Calculations on strontium gallate (SrGa2O4) in P2_1/m, #11 with r2SCAN meta-GGA yield a formation enthalpy of -2.40 eV/atom. Calculations on HoMn2 intermetallic in P6_3/mmc, #194 with r2SCAN meta-GGA yield a formation enthalpy of -0.10 eV/atom. With vdW-DF3-opt2, we obtain for Sc2NCl2 in P-3m1, #164 a formation enthalpy of -2.24 eV/atom. With r2SCAN+U, we obtain for CrMoO4 (chromium molybdenum oxide) in C2/m, #12 a formation enthalpy of -2.10 eV/atom. With r2SCAN meta-GGA, we obtain for Zr3Hg in Pm-3n a formation enthalpy of -0.22 eV/atom. Calculations on RuNiDy2O6 double perovskite with r2SCAN meta-GGA yield a formation enthalpy of -2.58 eV/atom. With r2SCAN meta-GGA, we obtain for TmNi4Cd intermetallic in F-43m, #216 a formation enthalpy of -0.35 eV/atom. Calculations on MgMnSiO4 in Pnma with r2SCAN+U yield a formation enthalpy of -2.85 eV/atom. Calculations on ZrMn2 intermetallic in P6_3/mmc, #194 with r2SCAN meta-GGA yield a formation enthalpy of -0.17 eV/atom. Experiment gives it a formation enthalpy of -74.1 kJ/mol, or -0.256 eV/atom (powder, high-temperature direct synthesis calorimetry). With r2SCAN meta-GGA, we obtain for orthorhombic perovskite GaYO3 a formation enthalpy of -3.00 eV/atom. With r2SCAN meta-GGA, we obtain for WMo2MnB4 (tungsten molybdenum manganese boride) in Imm2, #44 a formation enthalpy of -0.47 eV/atom. With HSEsol, we obtain for Al2(CN2)3 in R-3c a formation enthalpy of -0.48 eV/atom. Calculations on Ca2AgSi3 (calcium silver silicide) in Fmmm, #69 with r2SCAN meta-GGA yield a formation enthalpy of -0.52 eV/atom. With HSE06 hybrid DFT, we obtain for aluminum antimonide (AlSb) a formation enthalpy of -0.29 eV/atom. As measured, it has a formation enthalpy of -50.2 kJ/mol (zincblende, 300 K). With r2SCAN+rVV10, we obtain for orthorhombic perovskite calcium titanate a formation enthalpy of -3.53 eV/atom. Experiment gives it a formation enthalpy of -1661 kJ/mol (298 K, Kubaschewski's thermochemical tables). Calculations on niobium tetrachloride (NbCl4) in C2/m, #12 with r2SCAN+rVV10 yield a formation enthalpy of -1.62 eV/atom. Experiment gives it a formation enthalpy of -694.5 kJ/mol (298 K).